Within HSE, YInO3 in P63cm is found to have a calculated electronic band gap of 3.6 eV. In the lab, YInO3 (P63cm) shows a band gap of 3.8 eV (powder, diffuse reflectance edge).
pyrite-type CdSe2 in Pa-3 was studied in HSE, where its calculated electronic band gap equals 1.5 eV.